Simulation summary

| Compound | Space group | Case | experimental value | Functional | Remark | Result |
|---|---|---|---|---|---|---|
| TiWAl6 | P4/mmm | - | - | GGA-PBEsol | - | elastic tensor component C33 277.0 GPa; elastic tensor component C44 106.0 GPa; polycrystalline Poisson's ratio ν (Hill average) 0.205; polycrystalline longitudinal sound velocity 6.952 km/s; S-wave velocity of the polycrystalline material 4.237 km/s; Debye characteristic temperature from elastic data 563.8 K |
| Si5C3 | P-43m | using the Ge5C3 cell parameters | - | GGA-PBEsol | - | minimum optical phonon frequency ω_min at the Γ point (imaginary modes negative) 246.4 cm⁻¹ |
| PbSi3C2Ge2 | P3m1 | - | - | TPSS | - | calculated bandgap energy 0.00 eV |
| NbBi | I4_1md | - | - | LAK | doubtful | Voigt–Reuss–Hill shear modulus 35.37 GPa; Young's modulus E in the Hill approximation 94.80 GPa; elastic tensor component C11 151.2 GPa; elastic tensor component C12 96.18 GPa; elastic tensor component C13 67.58 GPa; elastic tensor component C33 132.5 GPa |
| LuScB2S6 | R-3 | - | - | PET-OMat-S+D3(BJ) (machine-learned potential) | - | minimum optical phonon frequency ω_min at the Γ point (imaginary modes negative) 39.76 cm⁻¹ |
| NaCl-type indium(II) telluride | - | under biaxial strain of -0.5% in the (001) plane | - | LDA | - | D(E) averaged from about 0.2 eV below to about 0.2 eV above E_F 0.420 states/eV per atom; E_strained − E_unstrained 0.721 meV atom⁻¹; average in-plane normal stress (+ tensile, − compressive) -0.586 GPa |
| SeTiO4 | Cmmm | - | - | GGA-PBEsol | - | volume 10.9 Å³ per atom |
| Sn2PbSi5 | Cmm2 | under biaxial strain of +2% in the (001) plane | - | GGA-PBEsol | - | volume 25.9 Å³ per atom |
| CaMgCl4 | C2/m | +1% uniaxial strain along [010] | - | PBE+D3 | - | calculated bandgap energy 4.60 eV |
| LuAlSi2O7 | C2/c | - | - | HSE | - | calculated direct gap E_g,dir 6.402 eV |
| Pt2BeGa | Fm-3m | - | - | SevenNet-0 (machine-learned potential) | without LO-TO splitting | highest optical phonon frequency at Γ 138 cm⁻¹ |
| zinc telluride (ZnTe) | P6_3mc | - | ZnTe (F-43m): volume 28.22 Å³/atom (diffraction) | PBE+D3(BJ) | - | volume 28.6 Å³ per atom |